At the rev-vdW-DF2 level, orthorhombic TaSiC₂ (Pmm2) (remark: doubtful) shows a ⟨v_F⟩ of 3.876 10⁵ m/s.
At the ωB97X level, cubic KYbBr₃ (Pm-3m) ((111)-plane biaxial strain: +1.5%) (remark: 4f levels left out) shows a calculated band-gap energy of 9.30 eV.
At the PBEsol level, monoclinic AlGaTeSSe (Pc) (strained +1.12% in shear between [100] and [010]) shows a hole eff. mass (directional harmonic avg.) of 0.498 m₀, an E(ε) − E(0) of 0.244 meV per atom and a shear stress τ of 0.259 GPa.
As measured, CCl2F2 (Fdd2) has a = 10.168, b = 14.964, c = 5.1 Å (1.5 K, powder neutron diffraction, on the paper's own axes). At the HSE06+D3 level, orthorhombic CCl₂F₂ (Fdd2) (P = 2 GPa) shows a lattice constant a of 9.888 Å, a lattice parameter b of 14.40 Å, a c of 4.871 Å, a D_calc of 2.316 g cm⁻³, a mean NN distance of 1.499 Å and a minimum distance from Cl to its nearest neighbors of 1.732 Å.
At the LDA level, Ir2Ni2Cu2AlGa5 (I4mm) shows a DOS near E_F (about ±0.4 eV) of 0.314 states/eV per atom.
At the PET-MAD-S 1.6 (machine-learned potential) level, orthorhombic CsRb₃P₂Cl₁₀ (Pmm2) shows an enthalpy of formation of -1.51 eV atom⁻¹.
Experimentally, WSi2 (I4/mmm) has a volume of 13.48 Å³/atom (diffraction). At the LDA level, WSi2 (Pnma) shows a mean atomic volume of 13.9 A^3/atom.
At the r²SCAN level, monoclinic AgCu₇ (P2/m) shows a DOS near E_F (about ±0.2 eV) of 0.263 states/eV per atom.
According to HSE06, Ba2CaMgCd2N2As2 (Cm) has a mean atomic volume of 22.1 A^3/atom.
When KCdCO3F (P-6m2) is measured, the optical gap is 5.11 eV (powder, diffuse reflectance). According to HSE06@PBE, hexagonal KCdCO₃F (P-6m2) has a calculated band-gap energy of 3.75 eV.
At the r2SCAN+SOC level, triclinic NaAuI₆ (P-1) shows an enthalpy of formation of -0.59 eV atom⁻¹.
At the GLLB-SC level, tetragonal Li₄Sr₄Bi₃Sb (I4mm) (uniaxially strained by -0.75% along [100]) shows a calculated band-gap energy of 1.68 eV.
Experimentally, unstrained InSe (P63/mmc) has a = 4, c = 16.62 Å (powder, X-ray diffraction). Experimentally, unstrained InSe (hexagonal, P63/mmc) has a density of 5.55 g/cm³. According to r2SCAN+D3(BJ), beta-InSe (uniaxially strained by -2% along [0001]) has a lattice constant a of 4.032 Å, a c of 16.62 Å, a D_calc of 5.500 g cm⁻³, a mean NN distance of 2.642 Å, a minimum distance from Se to its nearest neighbors of 2.642 Å and a first-shell Se bond distance (max.) of 2.642 Å.
At the evGW@r2SCAN level, Ba4BiTe2I (I4/mmm) shows a calculated E_g (direct) of 1.636 eV.
At the PBEsol level, rhombohedral Pb₃CdS₄ (R-3m) shows an enthalpy of formation of -0.55 eV atom⁻¹.
According to r²SCAN, rhombohedral MnPtO₃ (R-3) has a CBM effective mass of 2.08 m₀.
Experiment gives unstrained SrSnO3 (Pnma) a volume of 13.13 Å³/atom (diffraction). According to rigid-ion Morse (force field), cubic perovskite SrSnO₃ ((111)-plane biaxial strain: -1.5%) has a mean atomic volume of 13.2 A^3/atom.
According to PBEsol, monoclinic NiFe₂Se₄ (C2/m) ((001)-plane biaxial strain: -1.5%) has a magnetic moment of 0.18 μB/atom.
According to PET-MAD-S 1.6 (machine-learned potential), rhombohedral Nb₄N₃ (R-3m) has a polycrystalline shear modulus in the Voigt-Reuss-Hill approximation of 72.99 GPa, a VRH-averaged elastic modulus E of 193.1 GPa, an elastic modulus C11 of 268.1 GPa, an elastic modulus C12 of 79.41 GPa, an elastic modulus C13 of 209.1 GPa and an elastic modulus C33 of 318.5 GPa.
According to r²SCAN, tetragonal Cs₂TeO₄ (I4/mmm) has an enthalpy of formation of -1.49 eV atom⁻¹.
According to HSE06+BSE, Ba2MgN6Ge6O6 (R-3) has a binding energy E_b of the lowest-energy direct exciton of 0.608 eV, an E_X (lowest bright state) of 3.380 eV and a refractive index at 589 nm including excitonic effects of 2.041.
At the SCAN level, rhombohedral ZrRh₄Ga₃ (R-3m) ((0001)-plane biaxial strain: +2%) shows a DOS near E_F (about ±0.2 eV) of 0.579 states/eV per atom.
According to r²SCAN, Rb2I3BrF2 (Cmcm) (Amm2 order with 50% unlike pairs) has an enthalpy of formation of -1.56 eV atom⁻¹.
At the SevenNet-0 (machine-learned potential) level, tetragonal UZn₂Ge₂ (I4/mmm) shows a mean atomic volume of 18.6 A^3/atom.